DFT results

Measurements on Mg2SnS4 (orthorhombic, Pnma) find a density of 3.237 g/cm³ (single crystal, calculated from X-ray cell). r²SCAN predicts that orthorhombic Mg2SnS4 (space group #31) has a ρ of 2.76 g/cm3 and an E_coh of 3.75 eV per atom.

r²SCAN gives rhombohedral lithium aluminum disulfide (LiAlS2) (space group #166) a B0 of 67 GPa.

r²SCAN+rVV10 predicts that tetragonal RbCu2F6 (space group #141) has a ρ of 4.24 g/cm3, a decomposition energy ΔEd (compound minus competing phases) of -18 meV per atom, an E_coh of 3.74 eV per atom and a DOS at the Fermi level of 0.14 per eV per atom.

r²SCAN predicts that rhombohedral magnesium dimolybdate (MgMo2O7) (space group #148) has a net magnetic moment μ of 0.0 μB/atom.

GGA-PBE gives cubic GdMgCuAu (space group #216) a ΔHf of -0.5 eV per atom.

PET-OMat, harmonic (on a structure that the potential relaxed and DFT didn't) predicts that BeMnAl2O6 (space group P21) has a lowest zone-center optical phonon frequency (MLIP, imaginary shown as negative) of 180 1/cm, a highest Γ-point phonon frequency without LO-TO splitting (machine-learning potential) of 897 1/cm, a lowest vibrational wavenumber among modes that double the unit cell (machine-learned force field, negative when imaginary) of 107 1/cm, a MLIP minimum phonon frequency ω_min (negative if imaginary, otherwise 0) of 0 1/cm, a maximum phonon frequency (machine-learning potential) of 967 1/cm and a ⟨ωph⟩ (ML potential) of 482 1/cm.

GGA-PBE predicts that rhombohedral MgB12S6 (space group #166) (ISPIN = 1) has a volume of 12 Å³/atom.

r²SCAN+U+rVV10 predicts that RaMnO(BO3) (space group P-6) has a ρ of 6.27 g/cm3 and a decomposition energy ΔEd (compound minus competing phases) of 64 meV per atom.

Experimentally, Lu2C3 (I-43d) has a density of 9.88 g/cm³ (Pu2C3 type, X-ray density; prepared at 70 kbar, 1300 C, X-ray diffraction). r²SCAN gives Pu2C3-type lutetium sesquicarbide a ρ of 10.13 g/cm3, a decomposition energy ΔEd (compound minus competing phases) of 112 meV per atom, an E_coh of 6.67 eV per atom and a DOS at the Fermi level of 0.23 per eV per atom.

r²SCAN predicts that MnFeSiN3 (space group P21) has a ρ of 4.62 g/cm3, a decomposition energy ΔEd (compound minus competing phases) of 25 meV per atom and an E_coh of 5.20 eV per atom.

In experiments on TiCd (P4/nmm), the volume is 18.88 Å³/atom (diffraction). r²SCAN predicts that TiCd (space group P4/mmm) has a volume of 19 Å³/atom.

r²SCAN gives cubic Y3InB (space group #221) a volume of 26 Å³/atom.